DFT results

| Formula | Space group | System | Theory | Remark | Result | measured |
|---|---|---|---|---|---|---|
| Cs2SeBr6 | Fm-3m | +1% biaxial strain in the (001) plane, other dimensions held | PBEsol | - | energy relative to the unstrained cell 0.537 meV/atom; mean in-plane stress, positive in tension 0.244 GPa | - |
| Cu$_{2}$VSiO$_{5}$ | P2$_{1}$ | - | PBE+U | - | lattice constant a 4.268 Å; lattice constant b 6.863 Å; lattice constant c 6.782 Å; β of the conventional cell 91.80 ° | - |
| K2PtC2 | P-3m1 | - | PBE | without LO-TO splitting | highest zone-center phonon frequency 1782 cm-1 | highest zone-centre phonon 1840 cm⁻¹ (powder, Raman) |
| PdSe | F$\bar{4}$3m | - | PBE | - | density of states within about 0.2 eV of the Fermi level 0.941 states/eV per atom; mean Fermi velocity 6.014 10⁵ m/s; energy relative to the P42/m structure 222.3 meV/atom | - |
| Sr$_{3}$Hf$_{2}$SnO$_{9}$ | P4/mmm | - | TPSS | - | theoretical band gap 3.01 eV | - |
| Pb6S3SeTe2 | C2/m | - | PET-MAD-S 1.6 (machine-learned potential) | - | shear modulus (Hill average) 23.72 GPa; Young's modulus (Hill average) 61.05 GPa; Poisson's ratio (Hill average) 0.287; longitudinal speed of sound in a polycrystal 3.200 km/s; transverse speed of sound in a polycrystal 1.750 km/s; elastic Debye temperature 187.2 K | - |
| CrSnF$_{6}$ | R$\bar{3}$ | - | PBEsol | - | volume 15.0 Å³/atom | - |
| VNiCu | Imm2 | uniaxial strain ε = -3% along [001] | PBEsol | - | volume 11.2 Å³/atom | - |
| NiO | Cmcm | - | PBEsol | - | volume 8.8 Å³/atom | NiO (Fm-3m): volume 9.11 Å³/atom (diffraction) |
| PdPtNi$_{2}$Si$_{4}$ | Pm | - | WC | doubtful: it includes the strain energy of another functional's geometry | formation energy -0.57 eV/atom | - |
| ordered LiCaAs$_{0.5}$Sb$_{0.5}$ | P4mm | - | PBE | - | formation energy -0.65 eV/atom | - |
| hcp Zr | - | - | r2SCAN | - | volume 23.5 Å³/atom | volume 23.28 Å³/atom (diffraction) |
| anti-K2NiF4-type Ca$_{4}$Bi$_{2}$O | - | - | PBEsol | - | shear modulus (Hill average) 31.47 GPa; Young's modulus (Hill average) 77.82 GPa; elastic constant C11 100.2 GPa; elastic constant C12 25.36 GPa; elastic constant C13 26.53 GPa | - |
| ordered Ga$_{0.75}$Al$_{0.25}$N | P3m1 | - | LDA | - | hole mass (harmonic mean over directions) 0.567 m_e | - |
| GeSb$_{2}$S$_{4}$ | - | isolated sheet | HSE06 | - | theoretical band gap 0.56 eV | - |
| ordered Ga$_{0.25}$Al$_{0.75}$ | C2/m | under biaxial strain of -3% in the (001) plane | PET-OMAD-S (machine-learned potential) | - | volume 16.0 Å³/atom | - |
| W$_{3}$S$_{5}$Se | - | isolated sheet | HSE06 | - | theoretical smallest direct gap 2.452 eV | - |
| ZrBeSi | P6$_{3}$/mmc | under biaxial strain of +0.75% in the (10$\bar{1}$0) plane | r2SCAN | - | volume 14.7 Å³/atom | - |
| BePdF$_{6}$ | R$\bar{3}$ | (0001)-plane biaxial strain: -3.6%, cell clamped out of plane | r2SCAN | - | theoretical band gap 1.92 eV | - |
| HgTe | P3221 | - | PBE+D3 | - | lowest optical phonon at the zone centre (negative if imaginary) 22.49 cm⁻¹ | - |
| AlB3As4 | P-43m | - | RPBE+D3 | - | hole mass (harmonic mean over directions) 0.220 m_e | - |
| Sr$_{2}$NbTiO$_{6}$ | P4/mmm | - | AM05 | - | density of states within about 0.2 eV of the Fermi level 0.199 states/eV per atom | - |
| PtNi$_{2}$Al$_{3}$ | Fmm2 | - | r2SCAN | - | longest distance from Al to its first shell of neighbours 2.469 Å | - |
| cubic HfO$_{2}$ | - | - | PBE | - | density 10.65 g/cm³ | density 10.43 g/cm³ (cubic) |
| Sr2SCl2 | Ibam | - | MACE-MPA-0 (machine-learned potential) | - | lowest optical phonon at the zone centre (negative if imaginary) -44.63 cm⁻¹ | - |
| AgAu$_{4}$In | P$\bar{6}$m2 | - | PBE | - | density of states within about 0.2 eV of the Fermi level 0.297 states/eV per atom | - |
| ordered VSe$_{0.25}$Te$_{1.75}$ | P3m1 | at the lattice parameters of Mo$_{4}$SeTe$_{7}$ | optB88-vdW | - | density of states within about 0.4 eV of the Fermi level 0.513 states/eV per atom; spin polarisation near the Fermi level -13.50 %; largest spin moment on one atom 1.125 μB | - |
| ordered In$_{0.25}$Al$_{0.75}$N | Pm | (001)-plane biaxial strain: +4.5%, cell clamped out of plane | HSE06@PBE | - | theoretical smallest direct gap 2.734 eV | - |
| ordered Sn$_{0.5}$Ge$_{0.5}$Se$_{0.5}$Te$_{0.5}$ | - | isolated sheet, uniaxially strained by +1.6% along a shortest lattice vector, transverse dimensions unchanged | rSCAN | doubtful | electron affinity 3.29 eV | - |
| Gd$_{2}$Ru$_{5}$Ga$_{9}$ | I4/mmm | - | PBE+U | - | net magnetic moment 0.00 μB/atom | - |
| Ca2WN2 | C2/m | - | PBE | - | volume 16.8 Å³/atom | - |
| Zr10AlGaPb6 | P-31m | - | r2SCAN | - | volume 22.2 Å³/atom | - |